DFT results

[PET-OMAD-S (machine-learned potential)] magnesia (No. 216): aggregate compressional wave velocity VP = 8.136 km/s, S-wave velocity of the polycrystalline material = 4.218 km/s, θD from elastic constants = 613.8 K; vs lab value: MgO (Fm-3m): longitudinal speed of sound = 9.65 km/s (295 K, Voigt-Reuss-Hill average of measured elastic constants); MgO (cubic, Fm-3m): Debye temperature = 950 K (single crystal); MgO (periclase, Fm-3m): transverse speed of sound = 6.05 km/s (298 K, isotropic aggregate (VRH))
[mBEEF] scandium sesquiselenide (No. 164): harmonic average of the effective mass of holes over crystal directions = 0.750 m_e
[r2SCAN+D4] Ba2SeS2 (C2/m): volume = 31.0 Å3/atom
[r2SCAN+D4] SrMg2TeO6 (No. 148), 10 GPa (remark: without LO-TO splitting): top zone-centre optical mode = 815 cm^-1
[MACE-MPA-0 (machine-learned potential)] wolframite-type magnesium molybdate (No. 13): Hill shear modulus = 49.54 GPa, Hill Young's modulus EH = 131.1 GPa, Voigt-Reuss-Hill Poisson ratio ν_VRH = 0.324, aggregate compressional wave velocity VP = 6.516 km/s, S-wave velocity of the polycrystalline material = 3.328 km/s, θD from elastic constants = 493.2 K
[HSE06] CdAg (No. 129) (remark: doubtful: it includes the strain energy of another functional's geometry): formation energy = -0.05 eV/atom; vs lab value: CdAg (Pm-3m): formation enthalpy = -18 kJ/mol
[HISS] VAu7 (No. 225), in the unit cell of VRh7: average DOS within approximately ±0.2 eV of the Fermi level = 0.284 states/eV per atom, spin polarisation in the vicinity of the Fermi level = -5.86 %, largest local magnetic moment (spin contribution) = 2.477 μB
[PBEsol] K2CaSn2S4 (No. 12), +3.6% equibiaxial strain in (100), other strain components zero: ⟨dNN⟩ = 2.725 Å, minimum distance from S to its nearest neighbors = 2.485 Å, largest S–ligand distance in the first coordination shell = 2.836 Å
[PBEsol] Au2AlBSe4 (I-4) (remark: doubtful: the gap is so narrow that the bands may be inverted): electron effective mass m* = 0.05 m_e
[PBEsol] ordered AlP0.2As0.8 (No. 119): stiffness matrix element C13 = 56.63 GPa, stiffness matrix element C33 = 111.0 GPa, stiffness matrix element C44 = 52.79 GPa, Voigt-Reuss-Hill Poisson ratio ν_VRH = 0.270, empirically estimated Vickers hardness = 6.155 GPa, aggregate compressional wave velocity VP = 6.115 km/s
[PBEsol] SrTiV2O8 (No. 164): electron effective mass m* = 1.03 m_e
[HSE06] Hf2MoCu (No. 123): lowest optical phonon frequency at Γ (imaginary shown as negative) = 68.97 cm^-1
[PET-OMAD-S (machine-learned potential)] La4O (No. 221): bulk modulus = 66 GPa
[r2SCAN+D4] Ga2Al4P3As3 (P3m1): lowest optical phonon frequency at Γ (imaginary shown as negative) = 48.22 cm^-1, relative permittivity εr (electronic contribution, averaged over directions) = 8.459, isotropically averaged refractive index n(λ → ∞) = 2.908
[HSE06] PtAl4 (No. 166): formation energy = -0.39 eV/atom
[r²SCAN] molybdenum dinitride (No. 194): computed band gap = 1.24 eV